DFT results

According to r2SCAN meta-GGA, UPt2Si2 [P4/nmm] has a volume of 18 Å³ per atom. Experiment gives it a volume of 17.07 Å³/atom (diffraction). At the r2SCAN+U level, CuMnCrO4 [Imma] shows a volume of 10 Å³ per atom. According to r2SCAN, against HSE06's band edges, the V_{O} defect in LiTa5O13 [Pc] has a O vacancy's donor level below the conduction-band bottom of 0.67 eV and a defect's deepest level, from the nearer band edge of 0.67 eV. According to r2SCAN meta-GGA, AlSiCN [Pmc2_1] has a formation energy of -0.9 eV per atom. According to the study of a defect in HSE06 (with r2SCAN+rVV10's lattice and size correction), the Br_{S} defect in InGaS2 [R3m] has a Br's donor level below the conduction-band bottom, by HSE06 of 0.19 eV, a defect's acceptor level by HSE06, above the valence-band top of 1.76 eV and a defect's deepest level by HSE06, from the nearer band edge of 0.19 eV. According to r2SCAN meta-GGA, BaPdSnSe4 [I4/mcm] has a bulk modulus of 26 GPa. According to r2SCAN+rVV10, against HSE06's band edges, the H_{i} defect in Mo2SeS3 [Pnma] has a defect's donor level, below the conduction-band bottom of 0.43 eV, a defect's acceptor level, above the valence-band top of 1.12 eV, a defect's deepest level, from the nearer band edge of 0.43 eV and a formation energy of interstitial H⁺ at the valence-band top of 1.25 eV. According to r2SCAN meta-GGA, TiSi2P2SeS [Pnma] has a formation energy of -0.7 eV per atom. According to r2SCAN+rVV10, CsLaTe2 [C2/m] has a density of 5.14 g/cm³, an energy above competing phases of 38 meV/atom and a cohesive energy of 4.22 eV/atom. According to r2SCAN meta-GGA, YTh2CN2 [P-3m1] has a formation energy of -1.3 eV per atom. At the r2SCAN meta-GGA level, La3Al5SiO14 [P3] shows a bulk modulus of 120 GPa. According to HSE06 hybrid DFT, MgZnBe2Te4 [I-4] has a theoretical least direct gap of 2.86 eV. At the r2SCAN meta-GGA level, K2Ca(SO4)2 [R-3m] shows a density of 3.01 g/cm³, an energy above competing phases of 4 meV/atom and a cohesive energy of 4.70 eV/atom. At the r2SCAN meta-GGA level, the (110) surface of FeSi-type OsSi [P213] shows a surface energy of 2.4 J/m². At the r2SCAN+rVV10 level, CsAuTeS2 [C2/m] shows a formation energy of -0.6 eV per atom. At the r2SCAN+rVV10 level, the (10-11) CaAs2O6 surface [P-31m] shows an ionization potential of 7.4 eV. According to r2SCAN meta-GGA, Dy2O2Se [P-3m1] has a density of 8.43 g/cm³ and an energy above competing phases of -98 meV/atom. According to r2SCAN meta-GGA, NiRh3 [Pmmn] has a density of 11.57 g/cm³, an energy above competing phases of 43 meV/atom, a cohesive energy of 5.20 eV/atom and a states at Fermi level of 1.32 per eV per atom. At the r2SCAN meta-GGA level, Cs2Ti6O6N3 [P-3] shows a net magnetic moment of 0.0 μB per atom. At the derived from HSE06, and from the study of doping limits (r2SCAN, against HSE06's band edges) level, ZnAl4P2Se4 [C222] shows a span between the two doping limits of 1.50 eV. At the r2SCAN meta-GGA level, the (1-10) Zr6RuO surface [P-1] shows a surface energy of 1.9 J/m². At the HSE06 hybrid DFT level, ZnAl(PO4)F2 [Pna2_1] shows a net magnetic moment of 0.0 μB per atom. At the DD-RSH-CAM with spin-orbit coupling level, Na2Ba5Mg3H18 [R-3] shows a theoretical excess of the least direct gap over the band gap by DD-RSH-CAM of 0.05 eV. At the r2SCAN meta-GGA level, the (111) Li2BeSiC2 surface [I-42d] (remark: may be polar) shows a surface energy of 1.6 J/m².